rhombohedral Ti2WNb2C5 (space group R3m), neutral Ti vacancy defect (site 2 of 2), pure-element reservoirs, 40-atom supercell
functional: HSE06 hybrid DFT
remark: doubtful: it includes the strain energy of another functional's geometry
ΔE_f: 7.3 eV

tetragonal MgIn2Po4(101) (space group I-42m), 17.1 Å thick
functional: HISS
EA: 4.5 eV

cubic Ni (space group Fm-3m), Sn at a substitutional site, 1 in every 27 substituted
functional: MACE-MPA-0 (machine-learned potential)
ΔE_sub: -0.1 eV

triclinic ZnInGa3 (space group P1), Cd-on-Zn substitution, 1 in every 5 substituted
functional: HSE06 hybrid DFT
density of states within about 0.4 eV of the Fermi energy: 0.314 states/eV per atom

tetragonal Zr2AuZn(110) (space group P4/mmm), 4.4 Å thick
functional: DFT (PBEsol)
density of states within about 0.2 eV of the Fermi energy: 1.950 states/eV per atom

CoCu3Al4 (space group P4/mmm)
functional: HSE06 hybrid DFT
remark: doubtful: it includes the strain energy of another functional's geometry
ΔE_f: -0.3 eV/atom

InGaAl2O6 (space group C2/c), (001) surface, 10.4 Å film
functional: WC
computed band gap: 1.6 eV

rhombohedral Ga4Al3P7 (space group R3), O-on-P substitution (site 3 of 3), 1 in every 21 substituted
functional: r2SCAN meta-GGA
unit-cell edge length a: 10.16 angstrom
length of lattice vector c: 9.397 angstrom
⟨d⟩ from the doped site to its 4 NNs: 2.133 angstrom
relative variation of the volume per atom: -1.918 %

Al5AsSb4 (space group Imm2)
functional: r2SCAN meta-GGA
ΔE_f: -0.3 eV/atom

CuBS2 (space group I-42d)
functional: revM11
computed widest DOS gap near the Fermi level E_F: 7.633 eV
computed ε(lowest unoccupied) − ε(highest occupied): 7.633 eV
measured: optical gap 3.61 eV (at an unstated temperature, by diffuse reflectance, on a powder)

trigonal Nb6FeSn2 (space group P31m), Pb-on-Sn substitution, 1 in every 6 substituted
functional: r2SCAN+SOC
density of states within about 0.4 eV of the Fermi energy: 0.724 states/eV per atom

monoclinic SiO2 (space group C2/m), Ge-on-O substitution (site 8 of 8), 1 in every 24 substituted
functional: MACE-MPA-0 (machine-learned potential)
ΔE_sub: 7.2 eV

trigonal K2AgCoH6 (space group P-3m1), neutral K vacancy defect, pure-element reservoirs, 30-atom supercell
functional: MACE-MPA-0 (machine-learned potential)
ΔE_f: 1.4 eV

orthorhombic Fe6Pt5Ni(001) (space group Immm), 11.2 Å thick
functional: DFT (PBEsol)
computed band gap: 0.0 eV

tetragonal Ni4Si (space group I4/m)
functional: PET-OMAD-S (machine-learned potential)
volume per atom: 10 Å³ per atom

hexagonal Ir3Co(11-20) (space group P-6m2), 4.0 Å thick
functional: r2SCAN meta-GGA
remark: doubtful
work function Φ: 4.9 eV

YbAgGe (space group P-62m)
functional: r2SCAN meta-GGA
remark: doubtful
unit-cell edge length a: 7.113 angstrom
length of lattice vector c: 4.231 angstrom
measured: a = 7.05, c = 4.14 Å (hexagonal ZrNiAl-type, 300 K, diffraction)

TiNb4 (space group C2/m), (110) surface, 13.0 Å film
functional: r2SCAN meta-GGA
surface energy γ: 2.5 J/m²

monoclinic W2NiP3(100) (space group C2/m), 18.2 Å thick
functional: r2SCAN meta-GGA
⟨d_NN⟩: 2.335 angstrom
film thickness t from the outermost nuclear positions: 16.97 angstrom
separation of the closest pair of atoms: 2.234 angstrom

orthorhombic Cs2PdSe2 (space group Pbam)
functional: HSE06 hybrid DFT
volume per atom: 33 Å³ per atom

tetragonal YVO4 (space group I41/amd), Br-on-O substitution, 1 in every 24 substituted
functional: DFT (PBEsol)
unit-cell edge length a: 7.169 angstrom
length of lattice vector c: 6.324 angstrom
average nearest-neighbor distance at the doped site: 2.339 angstrom
relative variation of the volume per atom: 2.958 %

tetragonal Y6Ag4AlGa (space group I4/mmm)
functional: HSE06 hybrid DFT
computed band gap: 0.0 eV

Pt2Au, film, in (0001) orientation,, slab thickness ca. 14 Å, Miller indices {111} in the underlying cubic lattice, Ir substitution at the outermost Pt positions
functional: HLE17
computed band gap: 0.0 eV

monoclinic Hf2ZrC3 (space group C2/m), neutral C vacancy defect (next to 3 Hf and 3 Zr), pure-element reservoirs, 24-atom supercell
functional: r2SCAN meta-GGA
ΔE_f: 1.7 eV